DFT results

Crystal	Symmetry	experiment	Method	Volume per atom [A^3/atom]
zirconium nickel germanide Zr3Ni4Ge4	Immm	-	r²SCAN	15.0
SbF5	Cc	-	r²SCAN+D4	14.2
MnPd3	P63/mmc	MnPd3 (I4/mmm): volume = 14.83 Å³/atom (diffraction)	r²SCAN	14.9
RbAsCl6	R-3m	-	r²SCAN+rVV10	26.5